Simulation summary

| compound | space group | system | measured | method | remark | result |
|---|---|---|---|---|---|---|
| Ta5Al3C | P63/mcm | Fe interstitial (Fe_i) | - | r2SCAN | with one C atom pushed out of its site, with the framework broken | binding energy of one added Fe atom -3.14 eV |
| ThCu3 | Cmcm | - | - | r2SCAN | - | net magnetic moment 0.00 μB per atom |
| Zr2Au3Al5 | Cmc21 | - | - | r2SCAN+rVV10 | - | formation energy -0.58 eV per atom |
| FeCo4Al | P3m1 | (01-12) surface | - | r2SCAN | - | surface energy 2.33 J/m² |
| CaMnO3 | Pnma | (011) surface | - | r2SCAN | - | surface energy 1.49 J/m² |
| ZnSc11W12O48 | P1 | - | - | r2SCANh | - | computed band gap 1.56 eV |
| TaNiGe | Pnma | - | - | r2SCAN | - | mean energy of a set of vacancies 1.33 eV |
| Heusler Co2NbGa | - | - | - | r2SCAN | - | shear modulus 100 GPa; Young's modulus 257 GPa |
| SrSm2Mo4O16 | C2/c | - | - | HSE06 | - | formation energy -2.53 eV per atom |
| (110) SiO2 surface | C2/m | - | SiO2 (amorphous): mean surface energy 0.26 J/m² (296 K, total surface energy (enthalpy), heat of solution) | r2SCAN+rVV10 | - | surface energy 1.15 J/m² |
| (110) BiO2 surface | C2/c | - | - | r2SCAN+rVV10 | - | ionization potential 5.13 eV |
| (210) Mg3CdSe4 surface | P-43m | - | - | r2SCAN | - | surface energy 0.74 J/m² |
| C4H10ONBr | P21/c | - | - | r2SCAN+rVV10 | - | formation energy -0.32 eV per atom |
| Y2IrGe2 | C2/m | - | - | HSE06 | - | computed band gap 0.00 eV |
| Ga3AlO6 | R-3 | - | Al0.5Ga1.5O3 (alloy, monoclinic beta, C2/m): band gap 5.15 eV (film, XPS energy loss onset) | HSE06 | - | computed band gap 4.86 eV |
| GaAl2P3 | Cc | - | - | r2SCAN | - | electronic permittivity by r2SCAN 7.95 |
| Ta3Al2N | P4132 | - | - | PBEsol | - | density 11.95 g/cm³; energy above competing phases -16 meV/atom; states at Fermi level 0.29 per eV per atom |
| (100) AcAl12 surface | I4/mmm | - | - | r2SCAN | - | surface energy 0.94 J/m² |
| Ni7Pt4 | P-1 | - | - | r2SCAN | - | formation energy -0.08 eV per atom |
| SrCu2Ga3 | P6/mmm | - | - | r2SCAN | - | formation energy -0.33 eV per atom |
| anatase TiO2 | I41/amd | F interstitial (F_i) | - | r2SCAN, against HSE06's band edges | - | defect's donor level, below the conduction-band bottom 1.45 eV; defect's acceptor level, above the valence-band top 2.18 eV; defect's deepest level, from the nearer band edge 1.45 eV |
| Pb18TiSnO22 | I4 | - | - | HSE06+D3 | - | computed band gap 2.35 eV |
| (11-20) HfNi6Si4 surface | R-3m | spin-paired calculation | - | PBEsol | - | surface energy 2.07 J/m² |
| KAsS2 | Cc | - | - | r2SCAN | - | net magnetic moment 0.00 μB per atom |
| Hf36CoSi17C18 | Amm2 | - | - | r2SCAN | - | density 10.69 g/cm³; energy above competing phases 143 meV/atom; cohesive energy 7.08 eV/atom; states at Fermi level 0.34 per eV per atom |
| BiSbTe3 | P2/m | Si on Sb's site | - | the study of a defect in HSE06 (with r2SCAN+rVV10's lattice and size correction) | - | defect's donor level by HSE06, below the conduction-band bottom 0.60 eV; defect's acceptor level by HSE06, above the valence-band top 0.04 eV; defect's deepest level by HSE06, from the nearer band edge 0.04 eV |
| defect chalcopyrite CdGa2Te4 | I-4 | - | - | derived from HSE06, and from the study of doping limits (r2SCAN+rVV10, against HSE06's band edges) | - | span between the two doping limits 1.05 eV |
| (01-18) La4Te3S surface | R-3m | - | - | r2SCAN | - | surface energy 0.48 J/m² |
| NbReSi | Pnma | (111) surface | - | r2SCAN | - | surface energy 2.35 J/m² |
| Ca2Ga2O5 | Pbca | interstitial O (O_i) | - | r2SCAN | - | binding energy of one added O atom -1.06 eV; volume that one added O atom takes up 5.4 Å³; change of the cell's net moment with one O atom added 0.00 μB |
| PtSc6S4 | Cmcm | - | - | r2SCAN | - | bulk modulus 102 GPa |
| Y2Co2Zn | Immm | - | - | r2SCAN | - | shear modulus 31 GPa; Young's modulus 84 GPa |